InN (No. 223) was studied in r²SCAN, where its cell volume per atom equals 19.1 Å^3/atom. Experimentally, InN (P63mc) has a volume of 15.39 Å³/atom (diffraction). Within r2SCAN+D4, HfSbTe (No. 129) is found to have a cell volume per atom of 24.9 Å^3/atom. Within r²SCAN, Zr3Ni2AlN(100) (No. 227) (treated as non-magnetic) is found to have a surface energy γ of 2.27 J/m². Within r2SCAN+rVV10, CaCo2O4(101) (No. 62) (treated as non-magnetic) is found to have a surface energy γ of 2.38 J/m².